KCuZrSe3 (Cmcm): calculated and measured properties

Band gap. Measurements give 0.9 eV (powder, diffuse reflectance). Calculations give 1.25 eV with an optimally tuned hybrid with spin-orbit coupling, 0.89 eV with TASK, 0.26 eV with GGA-PBE, 1.19 eV with DD-RSH-CAM with spin-orbit coupling, 0.49 eV with r²SCAN+rVV10, 1.08 eV with DD-r²SCANH with spin-orbit coupling, 0.51 eV with r2SCAN meta-GGA, 0.15 eV with GGA-PBEsol and 1.01 eV with HSE06 hybrid DFT.